First-principles data

DFT-LDA run on SnZrS₄ in C2/m, monoclinic, 2D sheet, 1L nanosheet (remark: doubtful: the gap is so narrow that the bands may be crossed or inverted) finished: theoretical E_g^dir = 0.739 eV
spline MEAM (force field) run on Mo in Im-3m, (111) surface, 8.2 Å film finished: surface energy γ = 3.2 J/m²; vs measured: Mo (Im-3m): mean surface energy 1.96 J/m² (solid-vapor, at the melting point)
SevenNet-l3i5 (machine-learned potential) run on SnGeSi₂O₈ in P3, trigonal finished: average volume per atom = 19 A^3/atom
PW91 run on CaCd2As2 in P-3m1, (11-20) surface, 6.7 Å film finished: E_vac − E_VBM = 4.4 eV
mBJ run on calcite-type aluminium orthoborate, substitutional Si on the B site (Si(B)), 1 in every 8 substituted finished: M_tot per cell = 1 μB, largest local magnetic moment (spin contribution) = 0.370 μB
PBE+D3 run on 1T-SnSSe, 2D sheet, 1L nanosheet finished: m_e* = 0.35 m_0
PW91 run on Mg₃AsP in Cmme, orthorhombic finished: m_e* = 0.30 m_0
PET-OMat-S+D3(BJ) (machine-learned potential) run on tellurium-I finished: average volume per atom = 33 A^3/atom; vs measured: volume 34.00 Å³/atom (diffraction)
DFT (PBE) run on MnCo in Pm-3m, cubic, (110) facet, slab thickness = 6.0 Å finished: density of states within about 0.2 eV of the Fermi energy = 1.140 states/eV per atom, spin polarization near E_F = 24.17 %, largest local magnetic moment (spin contribution) = 3.138 μB
PBE+D3(BJ) run on SnHfS₄ in P2/m, monoclinic finished: ΔE_f = -1.1 eV atom⁻¹
DFT-LDA run on YB₆ (yttrium hexaboride) in Pm-3m, cubic, neutral Y monovacancy (V(Y)), periodic cell with 28 atoms (remark: doubtful) finished: density of states within about 0.4 eV of the Fermi energy = 0.059 states/eV per atom
vdW-DF run on WTaSe₄, neutral Se monovacancy (V(Se)) (next to 1 Ta and 2 W) in a sheet, periodic cell with 36 atoms finished: work function = 5.4 eV